Measurements on WS2 (2H monolayer, P63/mmc) find an optical gap of 1.95 eV (monolayer, film, 280 K, photoluminescence). r2SCAN+D3(BJ) gives an atomically thin sheet of 2H-WS2 (1-layer) a theoretical VBM–CBM gap of 1.97 eV. PBEsol+DMFT predicts that V3Cr4W intermetallic (Im-3m) has a theoretical VBM–CBM gap of 0.00 eV. MS0 predicts that the (100) surface of In3GaAl2N6 (indium gallium aluminum nitride) (C2) (14.9 Å thick) has a theoretical VBM–CBM gap of 1.11 eV. HISS gives the (100) surface of BaAlSiF (P4/nmm) (16.8 Å film) a theoretical VBM–CBM gap of 0.27 eV.